First-principles data

NpTe2 [P4/nmm] was studied in MACE-MPA-0 (machine-learned potential), where its mean atomic volume equals 29 Å³ per atom. Within HSE06, Na2O [Fd-3m] is found to have a mean atomic volume of 41 Å³ per atom. Measurements on Na2O (Fm-3m) find a volume of 14.25 Å³/atom (diffraction). Fe2Ga2O5 [P-3m1] (FM) was studied in r2SCAN+rVV10, where its mean atomic volume equals 11 Å³ per atom. Within HSE06+D3, InGaO3 [Cmc21] ((010) plane strained biaxially by +1%) is found to have a mean atomic volume of 13 Å³ per atom. As measured, unstrained InGaO3 (P63/mmc) has a volume of 11.42 Å³/atom (diffraction). Within PBEsol, YAlO3 [Pnma] (+3% biaxial strain in the (100) plane) is found to have a mean atomic volume of 11 Å³ per atom. In the lab, unstrained YAlO3 (P63/mmc) shows a volume of 12.34 Å³/atom (diffraction). Within PBEsol, InGa6N7 [R3m] is found to have a mean atomic volume of 12 Å³ per atom. Within r2SCAN+D3(BJ), GaAlNSb [Pmn21] (remark: doubtful: the cell's symmetry or starting geometry may have kept it from a lower structure) is found to have a mean atomic volume of 19 Å³ per atom. AgInSn [C2/m] (uniaxially strained by -1% along [001]) was studied in PET-MAD-S 1.6 (machine-learned potential), where its mean atomic volume equals 25 Å³ per atom. CuV2O6 (copper metavanadate) [P-1] (uniaxially strained by -2% along [001]) was studied in HSE06, where its mean atomic volume equals 13 Å³ per atom. Within PET-OMat-S+D3(BJ) (machine-learned potential), Mg6S5Te [C2] is found to have a mean atomic volume of 24 Å³ per atom. In4Al3P5As2 [R3m] (under an applied pressure of 6 GPa) was studied in CHGNet 0.3.0 (machine-learned potential), where its mean atomic volume equals 22 Å³ per atom. Within r²SCAN, MnCuCo4Sn2 [P4/mmm] (remark: doubtful: it relaxed to a cell whose proportions differ from the given one's by over 8%) is found to have a mean atomic volume of 13 Å³ per atom. Within rev-vdW-DF2, WTiS2Se2 [P-6m2] (-1.2% biaxial strain in the (0001) plane) is found to have a mean atomic volume of 19 Å³ per atom. Within r2SCAN+D3(BJ), C4H5Br3O3 [P-1] (under an applied pressure of 6 GPa) is found to have a mean atomic volume of 11 Å³ per atom. KAgO2 [C2/c] was studied in SevenNet-l3i5 (machine-learned potential), where its mean atomic volume equals 21 Å³ per atom. Within CHGNet 0.3.0 (machine-learned potential), Li2HgGeS2Se2 [Fmm2] ((001) plane strained biaxially by -1%) is found to have a mean atomic volume of 24 Å³ per atom. Within PBEsol, Ta4Co3Ir3Al6 [C2] is found to have a mean atomic volume of 14 Å³ per atom. Within HSE06, Ga2Se3 (gallium(III) selenide) [P61] ((10-10) plane strained biaxially by -0.5%) is found to have a mean atomic volume of 25 Å³ per atom. Experimentally, unstrained Ga2Se3 (Cc) has a volume of 24.56 Å³/atom (diffraction). orthorhombic cesium lead bromide was studied in SCAN, where its mean atomic volume equals 38 Å³ per atom. In the lab, it shows a volume of 39.83 Å³/atom (diffraction). CrInTe4 [P2/m] (uniaxially strained by -3% along [010]) was studied in PBEsol, where its mean atomic volume equals 27 Å³ per atom. Within r²SCAN, Pd2NiSn4 [R-3m] (uniaxially strained by +3% along [1-100]) is found to have a mean atomic volume of 20 Å³ per atom. Within r²SCAN, Sr3Ag2Zn2Sb4 [P-3m1] is found to have a mean atomic volume of 28 Å³ per atom. Within PBEsol, Pd4Se [P-421c] is found to have a mean atomic volume of 15 Å³ per atom. MgAl2Se4 [Aem2] was studied in HSE06, where its mean atomic volume equals 26 Å³ per atom. Ba2Sr4N3H3 [C2/m] ((010) plane strained biaxially by +0.5%) was studied in PET-MAD-S 1.6 (machine-learned potential), where its mean atomic volume equals 21 Å³ per atom. CrRu2Ir6 [C2/m] was studied in HSE06, where its mean atomic volume equals 14 Å³ per atom. Within r²SCAN, Hf2NbGe2 [P4/mbm] is found to have a mean atomic volume of 18 Å³ per atom. C38H52N2Se2 [P-1] was studied in r2SCAN+D3(BJ) (remark: doubtful: the cell isn't fully relaxed), where its mean atomic volume equals 9 Å³ per atom. Cr2NiCu [P4/mmm] was studied in PET-OMat-S (machine-learned potential), where its mean atomic volume equals 11 Å³ per atom. Within PBEsol, Sr2SnMg2Se5 [I4mm] is found to have a mean atomic volume of 26 Å³ per atom. Hf2GaC [R3m] was studied in HSE06, where its mean atomic volume equals 16 Å³ per atom. Within PET-MAD-S 1.6 (machine-learned potential), In2GaP2As [Cm] is found to have a mean atomic volume of 25 Å³ per atom.